DFT results

HSE06+D3(BJ) predicts that 1T-ZrTe₂ (under uniaxial strain of -1.6% in the [1-100] direction) has a theoretical bandgap energy of 0.0 eV.

r2SCAN+D3(BJ) predicts that SiCl₃ [R-3, no. 148] (under 1.5 GPa pressure) has a median energy of optical transitions of 10.20 eV.

PET-OMat-S (machine-learned potential) gives MoIrCu₂Al₂ [Fmm2, no. 42] a bulk modulus K of 167 GPa.

HSE03 predicts that Sc₂MnAgC [P4/mmm, no. 123] (remark: not the ground state) has a magnetic moment of 0.6 μB per atom.

MACE-MPA-0 (machine-learned potential) predicts that Sr3Al2O6 [R-3c] has a ΔHf of -2.9 eV atom⁻¹. In experiments on Sr3Al2O6 (Pa-3), the formation enthalpy is -3.3398 eV/atom (298 K).

r2SCAN meta-GGA gives Na2SiSe3 [Cmc21] (+1% biaxial strain in the (001) plane) a hole effective mass (harmonic mean over directions) of 1.055 m_e, an E_strained − E_unstrained of 1.051 meV/atom and a mean in-plane normal stress in the tension-positive convention of 0.604 GPa.

SevenNet-0 (machine-learned potential) predicts that Hf₂Si [I4/mcm, no. 140] has a ΔHf of -0.7 eV atom⁻¹. Measurements on it find a formation enthalpy of -190 kJ/mol, or -0.65 eV/atom (298 K).

r2SCAN meta-GGA gives Pt7Pd [Fm-3m] (+2.25% biaxial strain in the (001) plane, other dimensions held) a D(E) averaged from about 0.2 eV below to about 0.2 eV above EF of 1.951 states/eV per atom, an E_strained − E_unstrained of 25.16 meV/atom and a mean in-plane normal stress in the tension-positive convention of 10.80 GPa.

PET-MAD-S 1.6+D3(BJ) (machine-learned potential) gives C₂Cl₄N₃P [Cmcm, no. 63] a V/N of 19 Å³ per atom.

HSE06 hybrid DFT gives La₄Cu₄O₄SSe₃ [P4mm, no. 99] (uniaxially strained by +1.6% along [110], zero transverse strain) a theoretical bandgap energy of 2.7 eV.

DFT (PBEsol) predicts that TaNb2VN4 [Pmm2] (+2% biaxial strain in the (001) plane) has a lowest zone-centre optic mode frequency (negative when imaginary) of 174.6 cm⁻¹.

HSE06 hybrid DFT gives grumiplucite (HgBi2S4) [C2/m] a V/N of 27 Å³ per atom. As measured, it has a volume of 25.32 Å³/atom (diffraction).

r2SCAN+D3(BJ) predicts that 1T-TaS₂ has an a of 3.363 angstrom, a length of lattice vector c of 5.916 angstrom, a mass per unit volume of 7.022 g/cc, an average nearest-neighbour interatomic distance of 2.465 angstrom, a d_min(Ta–first shell) of 2.465 angstrom and a longest center-to-vertex distance in the Ta coordination polyhedron of 2.465 angstrom. In experiments on it, a = 3.36, c = 5.9 Å (1T, 298 K, powder X-ray diffraction) and the density is 7.1 g/cm³ (1s, pycnometry).

DFT (PBEsol) predicts that Nb₆AlIn [Pm-3, no. 200] has a V/N of 18 Å³ per atom.

HSE06 hybrid DFT predicts that MgGa₂GeO₆ [R3, no. 146] (using the MgGa₂SnO₆ cell parameters) has a theoretical minimum vertical band gap of 4.259 eV and a median energy of optical transitions of 11.26 eV.

r2SCAN meta-GGA gives Mn₂Co₃PtNi₂ [Pmm2, no. 25] a magnetic moment of 1.8 μB per atom.